monoclinic Cu6Rh2Mn [C2/m] was studied in PBEsol, where its average Cu-site bond length (12 nearest neighbors) equals 2.565 angstrom. orthorhombic BeLi2SiTe4 [Fmm2] was studied in r²SCAN, where its energy relative to the I-4 ordering equals 52.08 meV atom⁻¹. Within PET-OMat-S (machine-learned potential), tetragonal AlCu6Ge [P4/mmm] is found to have a wavenumber of the lowest-lying optical phonon at the Brillouin zone centre (negative if imaginary) of 103.6 cm⁻¹. orthorhombic ordered Cd0.8Zn0.2S0.8Te0.2 [Imm2] was studied in Stillinger-Weber (force field), where its G_VRH equals 30.27 GPa, its VRH Young's modulus equals 78.24 GPa, its Poisson's ratio (Hill) equals 0.292, its aggregate compressional wave velocity V_P equals 4.514 km/s, its aggregate shear-wave velocity V_S equals 2.446 km/s and its Debye characteristic temperature from elastic data equals 276.8 K. cubic Ag7PrO12 [Im-3] (uniaxial strain ε = +2.25% along [110]) was studied in HSE06, where its density of states within about 0.4 eV of the Fermi energy equals 0.207 states/eV per atom. hexagonal Bi2Ga2Ca [P63/mmc] was studied in HSE06, where its bulk modulus equals 41 GPa. orthorhombic Ni3CoFe3Mn [Imm2] (at the lattice parameters of MnFe3PtNi3) was studied in optPBE-vdW, where its density of states within about 0.2 eV of the Fermi energy equals 1.262 states/eV per atom, its electron spin polarization in an energy window around E_F equals -17.21 % and its largest local magnetic moment (spin contribution) equals 2.786 μB. Within r2SCAN+rVV10, HfZr2N [Cmmm] is found to have a density of states within about 0.2 eV of the Fermi energy of 0.476 states/eV per atom and a ⟨v_F⟩ of 4.282 10⁵ m/s. Within HLE17, orthorhombic PdCs2O2 [Immm] is found to have a hole conductivity effective mass (directional harmonic mean) of 2.001 m_e. Within rVV10, triclinic C7H6N4Te3 [P-1] is found to have a computed direct gap E_g,dir of 0.835 eV. Within WC, tetragonal ordered Sr0.5Ca0.5ZrO3 [P4/mmm] is found to have a computed direct gap E_g,dir of 3.345 eV. monoclinic PtRuCa2O6 [C2/m] was studied in mBEEF, where its atomic volume equals 11.5 Å³ per atom. Within MACE-MPA-0 (machine-learned potential), La3Ni4Ga2 [C2/m] (-1.6% biaxial strain in the (100) plane) is found to have an atomic volume of 19.6 Å³ per atom. In experiments on unstrained La3Ni4Ga2 (C2/m), the volume is 19.89 Å³/atom (diffraction). Within PET-MAD-S 1.6 (machine-learned potential), Ag6CdGa [P4/mmm] is found to have an atomic volume of 17.5 Å³ per atom. Within vdW-DF3-opt2, tetragonal Bi2AuCuSr4 [P4/mmm] is found to have a G_VRH of 21.96 GPa, a VRH Young's modulus of 55.18 GPa, an elastic tensor component C11 of 66.01 GPa, an elastic tensor component C12 of 29.76 GPa, an elastic tensor component C13 of 18.00 GPa and an elastic tensor component C33 of 76.10 GPa. rhombohedral AlAu6 [R-3] (5 GPa) was studied in r²SCAN, where its atomic volume equals 16.8 Å³ per atom. orthorhombic NiCo5Ir [Cmmm] ((100)-plane biaxial strain: +2%) was studied in PBEsol, where its a-axis lattice constant equals 3.470 angstrom, its length of lattice vector b equals 24.98 angstrom, its c lattice constant equals 3.600 angstrom, its mass density equals 11.61 g/cm3, its ⟨d_NN⟩ equals 2.459 angstrom and its distance from cobalt to the closest atom in its first coordination shell equals 2.430 angstrom. cubic Laves phase Co2Sc was studied in LDA, where its density of states within about 0.2 eV of the Fermi energy equals 1.250 states/eV per atom and its largest local magnetic moment (spin contribution) equals 0.000 μB. tetragonal SnFeMg [P4/nmm] (up-up-down-down magnetic structure) was studied in BLYP (remark: doubtful), where its relative energy ΔE (FM start = 0) equals 60.77 meV per Fe atom. monoclinic C6H10S2 [P21/c] ((001)-plane biaxial strain: -1.5%) was studied in r2SCAN+rVV10, where its atomic volume equals 10.2 Å³ per atom. SrCoAl2 [Cmcm] was studied in r²SCAN, where its mass density equals 4.004 g/cm3, its ⟨d_NN⟩ equals 2.605 angstrom, its a-axis lattice constant equals 4.092 angstrom, its length of lattice vector b equals 11.40 angstrom, its c lattice constant equals 7.130 angstrom and its average Co-site bond length (6 nearest neighbors) equals 2.465 angstrom. Within HSE06, rhombohedral ordered Bi2S0.5Se0.5Te2 [R3m] (uniaxial strain ε = +1% along [11-20]) is found to have a computed direct gap E_g,dir of 0.472 eV. double perovskite WCdBa2O6 was studied in LDA+U (remark: without LO-TO splitting), where its highest Γ-point phonon frequency equals 865 cm⁻¹. As measured, WCdBa2O6 (Fm-3m) has a highest zone-centre phonon of 845 cm⁻¹ (powder, Raman). hexagonal GaInSe3 [P63/mmc] was studied in r²SCAN, where its atomic volume equals 24.9 Å³ per atom.